According to HSE06, MgGaAlS3Se in Cm has a calculated density of 3.052 g/cc, a nearest-neighbor distance averaged over all atoms of 2.293 Å, a lattice parameter a of 10.47 Å, a b-axis lattice constant of 7.811 Å, a lattice parameter c of 7.878 Å and a lattice parameter β (conventional cell) of 90.87 °.

According to MACE-MPA-0 (machine-learned potential), AuNiCo6In4 in P3m1 has a bulk elastic modulus of 125 GPa.

At the LDA level, TaPt2 in Fd-3m shows a density of states N(E) averaged over approximately E_F ± 0.2 eV of 0.980 states/eV per atom.

At the HSE06 level, tetragonal perovskite lead titanium oxide (+1.5% [110]/[001] shear strain) shows a theoretical energy band gap of 3.21 eV.

According to HSE06+D3, Bi3SbSe2Te4 in Pm (biaxial ε_∥ = +2%, (010) plane) has a theoretical energy band gap of 0.71 eV.

According to PBEsol, AlN (aluminium nitride) in F-43m (+3% [110]/[001] shear strain) (remark: doubtful) has an electron band mass of 0.37 m_0.

According to r²SCAN+D3(BJ), Sc2S2Se in R-3m has a theoretical energy band gap of 2.10 eV.

At the GLLB-SC level, BeCN2 in I-42d (remark: doubtful: the differences between the cells may be largely numerical noise or rounding) shows an electron band mass of 0.97 m_0.

At the GFN1-xTB (tight binding) level, NbWS5 in P21/m shows a theoretical energy band gap of 0.00 eV.

According to PET-OMat-S+D3(BJ) (machine-learned potential), Se in R-3m has a V/N of 24.4 Å³/atom. When Se (P21/c) is measured, the volume is 29.25 Å³/atom (150 K, diffraction).

At the HSE06 level, Cd2Zn2Se3Te in C2 (-0.5% biaxial strain in the (001) plane) shows a maximum first-shell Zn–neighbour separation r_max of 2.639 Å and an ε_zz (z normal to the (001) plane) of 0.507 %.

According to LDA, ScInTe3 in Cmc21 has a directional harmonic mean hole mass ⟨1/m_h*⟩⁻¹ of 0.395 m_0.

At the r²SCAN level, CuAl2O4 (copper(II) aluminate) in Fd-3m (external pressure of 6 GPa) shows a lattice parameter a of 7.999 Å, a calculated density of 4.712 g/cc, a nearest-neighbor distance averaged over all atoms of 1.898 Å, a smallest first-neighbour distance of oxygen of 1.893 Å, a maximum first-shell O–neighbour separation r_max of 1.929 Å and a volumetric strain of -2.677 %. Measurements on CuAl2O4 (H1_1 (spinel type), Fd-3m) at ambient pressure find a = 8.09 Å (diffraction). Measurements on CuAl2O4 (spinel, Fd-3m) at ambient pressure find a density of 4.625 g/cm³ (X-ray density).

At the SevenNet-0 (machine-learned potential) level, LaScO3 (lanthanum scandium oxide) in P3m1 shows a C11 of 148.1 GPa, a C12 of 146.8 GPa, a C13 of 52.14 GPa, a C33 of 95.99 GPa and a C44 of 42.13 GPa.

At the HSE06 level, Cs2TlAlCl6 in Fm-3m (biaxial ε_∥ = +1.5%, (111) plane) shows a V/N of 32.3 Å³/atom.

At the LDA level, Ga8Pb in I4/mmm (on the lattice of Al8Pb) shows a density of states N(E) averaged over approximately E_F ± 0.2 eV of 0.386 states/eV per atom.

At the evGW0@PBEsol level, rhombohedral perovskite BiAlO3 (+2% biaxial strain in (10-10), no Poisson relaxation) (remark: doubtful: the step to a band edge, which was taken from another method's bands, may not hold here) shows a theoretical energy band gap of 3.96 eV.

At the PBEsol level, Ti4CoPt in P4/mmm shows a V/N of 14.6 Å³/atom.

According to r²SCAN, HfNbCGe in P-3m1 (+2.4% biaxial strain in the (11-20) plane) has an ε_zz (z normal to the (11-20) plane) of -1.888 %.

According to PBEsol, EuZnSbF in P4/nmm (+0.75% [001]/[100] shear strain) has a theoretical energy band gap of 0.00 eV.

According to HSE06, Li2PbSnS2Se2 in P2 (P2 order with 44% unlike pairs) has an energy difference ΔE with respect to the C2 ordered configuration of 5.593 meV atom⁻¹.

At the r²SCAN level, MgPbSnSe3 in P3m1 shows a C13 of 41.39 GPa, a C33 of 90.65 GPa, a C44 of 38.76 GPa, a Voigt-Reuss-Hill Poisson ratio ν_VRH of 0.279, a longitudinal sound speed in the polycrystalline material of 3.901 km s⁻¹ and a S-wave velocity of the polycrystalline material of 2.160 km s⁻¹.

At the BEEF-vdW level, Ba4Sr6PdPt in Pmmm (remark: doubtful: it includes the strain energy of another functional's geometry) shows an enthalpy of formation of -0.28 eV atom⁻¹.

At the HSE06 level, MgS (magnesium monosulfide) in F-43m shows a theoretical energy band gap of 4.52 eV.